| Formula | Space group | Functional | Remark | Result | experimental value |
|---|---|---|---|---|---|
| SnCd4SiO8 | F-43m | r²SCAN | - | computed minimum direct band gap 1.212 eV | - |
| MoTa4VC6 | P-3m1 | GGA-PBEsol | - | C33 560.0 GPa; C44 262.2 GPa; Poisson's ratio (Voigt–Reuss–Hill average) 0.234; polycrystalline longitudinal elastic wave velocity vl 7.113 km s⁻¹; shear sound speed (polycrystalline) 4.190 km s⁻¹; elastic Debye temperature θD 631.9 K | - |
| Cu3Au-type Ir3Hf | - | PET-OMat-S (machine-learned potential) | without LO-TO splitting | highest optical phonon frequency at Γ 170 cm⁻¹ | - |
| ZnLi2GeS4 | I-42m | LDA | - | cell volume per atom 18.8 A^3/atom | ZnLi2GeS4 (Pc): volume 19.84 Å³/atom (296 K, diffraction) |